DFT results

Crystal; Space group; Functional; Vertex-corrected QSGW direct band gap [eV]; measured
copper germanium sulfide; Imm2; QSGW with the vertex; 0.70; Cu2GeS3 (Cc): band gap = 1.59 eV (exciton photoluminescence)